Simulation summary

DFT (PBE) gives Pt<sub>4</sub>Zn<sub>3</sub>Ga<sub>3</sub> (P2/m, No. 10) an a-axis lattice constant of 5.294 Å, a cell parameter along the b axis of 4.257 Å, a cell length c of 7.412 Å, a volumetric mass density of 11.79 g/cm3, an average nearest-neighbor distance ⟨d<sub>NN</sub>⟩ of 2.544 Å and a ∠(a, c) of the conventional cell of 90.12 degrees.
DFT-LDA gives yttrium monoselenide (Fm-3m, No. 225) (at the lattice parameters of YS) a C44 of 17.33 GPa and a ν (Hill average) of 0.343.
DFT (PBEsol) predicts that Ga<sub>5</sub>P<sub>2</sub>As<sub>2</sub>Sb (I-4m2, No. 119) ((001) biaxial strain, ε = +2.4%) has a mean atomic volume of 23 Å³/atom.
DFT (PBEsol) predicts that MnP-type iron monophosphide (Pnma, No. 62) (remark: not the ground state) has a net magnetic moment μ of 0.2 Bohr magnetons per atom.
DFT (PBE) predicts that Cs<sub>3</sub>Rb<sub>3</sub>O<sub>2</sub>Br<sub>2</sub> (Fmmm, No. 69) ((001) biaxial strain, ε = -1.5%) has a CBM effective mass of 0.33 mₑ.
PBE+D3(BJ) gives AuAlI4 (R-3m) an a-axis lattice constant of 4.092 Å, a cell length c of 38.48 Å, a volumetric mass density of 6.532 g/cm3 and an average nearest-neighbor distance ⟨d<sub>NN</sub>⟩ of 2.900 Å.
DFT (PBEsol) predicts that CaIn2Si2 (P4mm) (+1% biaxial strain in the (001) plane) (remark: doubtful) has a DOS within ~0.2 eV of E<sub>F</sub> of 0.166 states/eV per atom.
DFT (PBEsol) gives In<sub>2</sub>Al<sub>4</sub>NSb<sub>5</sub> (P3m1, No. 156) (at the lattice parameters of In<sub>2</sub>Ga<sub>4</sub>NSb<sub>5</sub>) a DOS within ~0.4 eV of E<sub>F</sub> of 0.165 states/eV per atom.
PBE+D3(BJ) gives InGaS<sub>2</sub> (P3m1, No. 156) a formation enthalpy of -0.6 eV/atom.
TPSS gives GeSi<sub>7</sub>C<sub>8</sub> (Cm, No. 8) (at the lattice parameters of SnSi<sub>7</sub>C<sub>8</sub>) (remark: doubtful) a CBM effective mass of 0.34 mₑ.
r2SCAN meta-GGA predicts that In<sub>2</sub>Al<sub>4</sub>NP<sub>5</sub> (Cm, No. 8) has a theoretical band gap of 0.3 eV.
PBEsol+D3(BJ) gives InGaSeTe (P-6m2, No. 187) a mean atomic volume of 28 Å³/atom.
DFT (PBEsol) predicts that HfSnO<sub>4</sub> (Cmmm, No. 65) has a maximum distance from Sn to its first-shell neighbors of 2.080 Å.
RPBE gives antimony (Pm-3m, No. 221) a mean atomic volume of 31 Å³/atom. Experimentally, it has a volume of 31.55 Å³/atom (diffraction).
r2SCAN meta-GGA gives tantalum(V) nitride (Imm2, No. 44) ((001) biaxial strain, ε = +3%) a theoretical band gap of 1.6 eV.
SevenNet-l3i5 (machine-learned potential) predicts that HP3-silicon disulfide (uniaxially strained by -1.5% along [100]) (remark: without LO-TO splitting) has a highest phonon wavenumber at q = 0 (without LO–TO splitting) of 506 cm^-1. Experiment gives unstrained SiS2 (bulk chain structure of edge-sharing tetrahedra, Ibam) a highest zone-centre phonon of 630 cm⁻¹ (Raman).
DFT (PBE) predicts that PbSiGe<sub>2</sub> (Pmm2, No. 25) (shear strain of +4.5% between the [100] and [001] directions) has a DOS within ~0.2 eV of E<sub>F</sub> of 0.082 states/eV per atom.
DFT (PBEsol) predicts that LiVH<sub>4</sub> (I4<sub>1</sub>md, No. 109) (remark: not the ground state; doubtful) has a largest single-site spin moment (m<sub>max</sub>) of 1.759 μ_B.
PET-OMat-S (machine-learned potential) gives face-centered cubic hafnium a Voigt–Reuss–Hill shear modulus of 39.14 GPa, a Hill Young's modulus E<sub>H</sub> of 102.4 GPa, a C11 of 116.0 GPa, a C12 of 75.51 GPa and a C44 of 60.73 GPa. Experiment gives Hf (P63/mmc) a shear modulus of 56 GPa (293 K). Experiment gives Hf (hcp, P63/mmc) a Young's modulus of 138 GPa.
DFT (PBE) gives TaSbO<sub>5</sub> (I4mm, No. 107) an a-axis lattice constant of 5.334 Å, a cell length c of 9.315 Å, a volumetric mass density of 4.795 g/cm3 and an average nearest-neighbor distance ⟨d<sub>NN</sub>⟩ of 1.914 Å.
HSE06@PBE gives a two-dimensional (2D) nanosheet of HfZrSe<sub>4</sub> (+2% equibiaxial in-plane strain) an electron affinity (EA) of 4.6 eV.
DFT (PBE) predicts that ScBi2AlO6 (R-3) has a direction-averaged hole mass m<sub>h</sub> (harmonic mean) of 1.344 mₑ.
DFT (PBEsol) gives Sn2SiGeSe8 (Pmmm) a DOS within ~0.4 eV of E<sub>F</sub> of 0.422 states/eV per atom.
RPBE predicts that SnGeBi4S8 (C2/m) (remark: doubtful: it includes the strain energy of another functional's geometry) has a formation enthalpy of -0.3 eV/atom.